Computed values

Q: What does HSE06 give for triclinic Sn2Ge2RuP4 (P1, no. 1)?
A: The average volume per atom is 20 Å^3/atom.

Task: estimate the HSE06 result for Pb3CdSSe3 (Cm).
Answer: formation energy per atom -0.6 eV/atom

Task: estimate the PBEsol result for tetragonal HfScCu (P4/nmm, no. 129).
Answer: ρ0λ along c 19.90 10⁻¹⁶ Ω m², VRH Poisson's ratio 0.304, longitudinal sound velocity vl (polycrystalline) 4.246 km/s, polycrystalline shear wave velocity 2.253 km/s and Debye temperature from elastic constants 283.1 K

Task: estimate the PET-OMat-S (machine-learned potential) result for tetragonal In7As5Sb2 (I-4m2, no. 119).
Answer: compression modulus 44 GPa

Q: What does PBEsol give for trigonal BaHfSb2O8 (P-3m1, no. 164) (remark: doubtful)?
A: The hole effective mass mh* harmonically averaged over directions is 2.673 mₑ.

Q: What does HSE06 give for tetragonal PdPtNi2GeSi (P4mm, no. 99) (uniaxial strain ∥ [110]: -1.6%)?
A: The computed band gap is 0.0 eV.

Q: What does PBEsol give for rhombohedral LiCa2AgBr6 (R3, no. 146) (fixed LiCa2AgCl6 cell) (remark: without LO-TO splitting)?
A: The maximum zone-center phonon frequency (no LO-TO splitting) is 341 cm-1.

Q: What does r2SCAN give for tetragonal Ru2CuAl (I4/mmm, no. 139) (fixed Pt2CuAl cell)?
A: The density of states within about 0.2 eV of the Fermi energy is 1.446 states/eV per atom, the mean magnitude of the group velocity on the Fermi surface is 3.077 10⁵ m/s, the directionally averaged bare plasma frequency is 5.841 eV, the ħω_p,ab is 6.038 eV, the intraband plasma energy for polarisation parallel to the c axis is 5.427 eV and the orientationally averaged ρλ figure of merit is 5.669 10⁻¹⁶ Ω m².

Task: estimate the HSE06+D3 result for rhombohedral ScFBrI (R3m, no. 160).
Answer: computed direct band gap 2.662 eV

Task: estimate the SCAN0 result for InAl2NAs2 (P3m1) (-3% biaxial strain in the (0001) plane).
Answer: computed band gap 0.8 eV

Q: What does HSE06 give for tetragonal SrCeHg2 (P4/mmm, no. 123) (remark: doubtful: it includes the strain energy of another functional's geometry)?
A: The enthalpy of mixing ΔH_mix from the Pm-3m end members CeHg and SrHg is -11.5 meV/atom.

Task: estimate the LDA result for rhombohedral In2Ga3P4Sb (R3m, no. 160).
Answer: computed band gap 0.0 eV

Q: What does HSE06 give for Ba2SrIn2As3P (Cm)?
A: The avg. NN distance (As) is 2.634 angstrom and the avg. NN distance (P) is 2.657 angstrom.

Q: What does PBEsol give for BaAu2Sn2 (P21/m)?
A: The average volume per atom is 26 Å^3/atom.
When BaAu2Sn2 (P4/nmm) is measured, the volume is 25.76 Å³/atom (273 K, diffraction).

Q: What does r2SCAN give for tetragonal ordered Hf0.5Zr0.5Au (P4mm, no. 99)?
A: The mass density is 14.06 g cm⁻³, the average nearest-neighbor distance ⟨dNN⟩ is 2.861 angstrom, the cell length a is 3.518 angstrom, the lattice constant c is 6.336 angstrom and the average distance from the Au site to its 14 nearest neighbors is 3.122 angstrom.

Q: What does GW (G0W0 from r²SCAN) give for monoclinic elemental chlorine (Cl) (P21/c, no. 14) (under 1.5 GPa)?
A: The computed direct band gap is 4.631 eV.